DFT results

Within PBE+D3, B2 LaMg is found to have an a of 3.901 Å. Experimentally, it has a = 3.98 Å (B2).
Within HSE06, magnesite (magnesium carbonate) is found to have an ε_∞ of 2.61.
chalcopyrite TlCuSe2 was studied in r2SCAN+D3, where its mean atomic volume equals 25.2 Å3/atom. In the lab, it shows a volume of 24.81 Å³/atom (diffraction).
Within r2SCAN-L, gallium monoarsenide (GaAs) is found to have a calculated E_g (direct) of 0.65 eV. Measurements on it find a band gap of 1.43 eV (bulk).
Within G0W0 from r2SCAN, RbPb2Br5 [I4/mcm, No. 140] (lattice parameters and atomic positions from r2SCAN+rVV10) is found to have a calculated energy band gap of 4.77 eV. In experiments on RbPb2Br5 (I4/mcm), the optical gap is 3.36 eV (tetragonal (NH4)Pb2Br5 type, powder, 300 K, diffuse reflectance UV-Vis).
sulvanite-type copper niobium selenide was studied in HSE06, where its calculated E_g (direct) equals 2.79 eV. Experiment gives Cu3NbSe4 (P-43m) a smallest direct gap of 2.45 eV (powder, optical absorption).
Within HSEsol, matlockite-type barium chlorofluoride is found to have a θ_D of 252 K.
Within r2SCAN0, OsO2 [P42/mnm] is found to have a spin magnetic moment of Os of 0.94 Bohr magnetons.
Within HSE06, hexagonal Mn3Ge [P63/mmc] is found to have a ΔE_f of -0.08 eV per atom.
manganese germanium phosphide (MnGeP2) [I-42d, No. 122] (structure from r2SCAN relaxation) was studied in CAM-B3LYP, where its calculated energy band gap equals 4.48 eV.
manganese distannide (MnSn2) [I4/mcm, No. 140] was studied in SCAN, where its ΔE_f equals 0.01 eV per atom. As measured, it has a formation enthalpy of -27.4 kJ/mol (tetragonal, 298 K).
Within vdW-DF3-opt2, rock-salt europium monoselenide is found to have a bulk modulus B_0 of 50 GPa. Experimentally, EuSe (Fm-3m) has a bulk modulus of 53 GPa (cubic).
orthorhombic perovskite neodymium scandium oxide was studied in r2SCAN+rVV10, where its bulk modulus B_0 equals 178 GPa.
diamond-cubic Ge [Fd-3m] was studied in PBE0, where its isotropic modulus of rigidity equals 56.9 GPa, its orientation-averaged Young's modulus equals 136 GPa, its isotropic Poisson's ratio equals 0.195, its C11 equals 130 GPa, its C12 equals 46.4 GPa and its C13 equals 46.4 GPa. Experimentally, it has a shear modulus of 54.5 GPa (isotropic aggregate from single-crystal elastic constants), a Young's modulus of 133 GPa (polycrystal, 298 K), a Poisson's ratio of 0.26 (diamond, 300 K), a C11 of 128.5 GPa (single crystal, 298 K, adiabatic) and a C12 of 48 GPa (diamond).
cubic scandium sesquioxide was studied in PBEsol, where its ε_s equals 16.6. When Sc2O3 (Ia-3) is measured, the static permittivity is 14.
Pt2B [P63/mmc, No. 194] was studied in PBE+D3, where its net magnetic moment μ equals 0.00 μB/atom.
zinc-blende aluminum monophosphide (structure from r2SCAN relaxation) was studied in HSE06 with spin-orbit coupling, where its calculated energy band gap equals 2.26 eV. Experiment gives it a band gap of 2.45 eV (300 K, indirect absorption edge).
Within PBEsol, SrCu2O2 [I41/amd, No. 141] is found to have a mean atomic volume of 14.3 Å3/atom.
Within QSGW, SrBi2O6 [P-31m, No. 162] (structure from r2SCAN relaxation) is found to have a calculated energy band gap of 4.31 eV. In experiments on SrBi2O6 (P-31m), the optical gap is 2.0 eV (diffuse reflectance).
CsDyZnTe3 [Cmcm, No. 63] (lattice parameters and atomic positions from r2SCAN+rVV10) was studied in G0W0 and the Wannier-Mott model, for the lowest exciton, which may be dark or indirect (remark: with the binding by the Wannier–Mott model; 4f levels left out), where its calculated optical gap equals 2.63 eV. Experimentally, CsDyZnTe3 (Cmcm) has a band gap of 2.12 eV (orthorhombic, approximate).
Ba2V2Te2O11 [P21/m, No. 11] was studied in PBE, where its calculated energy band gap equals 3.25 eV.
Within vdW-DF-cx, Reuss's bound, as under hydrostatic pressure, rhombohedral elemental antimony is found to have a bulk modulus B_0 of 41 GPa. In experiments on it, the bulk modulus is 42 GPa (trigonal).
red bronze KMo3O9 [C2/m, No. 12] was studied in PBE+D3, where its a equals 14.673 Å, its cell parameter along the b axis equals 7.678 Å, its cell length c equals 6.412 Å and its interaxial angle β equals 92.81 °.
plumbous oxide (PbO) [P4/nmm, No. 129] was studied in revPBE+D3, where its mean atomic volume equals 19.9 Å3/atom. Measurements on PbO (P4/nmm) find a volume of 19.64 Å³/atom (2 K, diffraction).
Hg3AsS4Cl [P63mc, No. 186] was studied in r2SCAN+D4, where its calculated E_g (direct) equals 2.12 eV.
Within PBEsol, calcium metavanadate (CaV2O6) [C2/m, No. 12] is found to have a calculated energy band gap of 2.83 eV.
cubic pyrochlore Cd2Re2O7 was studied in MS2, where its ΔE_f equals -1.31 eV per atom.
cuprostibite (dicopper antimonide) was studied in BEEF-vdW, where its ΔE_f equals 0.04 eV per atom. In the lab, it shows a formation enthalpy of -11.7 kJ/mol, or -0.0404 eV/atom (298 K).
monoclinic samarium(III) phosphate was studied in PBE+D3, where its ε_s equals 11.8. Measurements on it find a static permittivity of 11.1 (ceramic, at microwave frequency).
Within vdW-DF3-opt2, diiron phosphide (Fe2P) [P-62m, No. 189] is found to have a C33 of 367 GPa, a C44 of 135 GPa and a C66 of 92.8 GPa.
Within r2SCAN-L, zinc-blende ZnS [F-43m] is found to have an a of 5.399 Å. When ZnS (F-43m) is measured, a = 5.42 Å (zinc blende, 300 K).
calcite calcium carbonate was studied in HSE06+D3, where its calculated energy band gap equals 7.19 eV.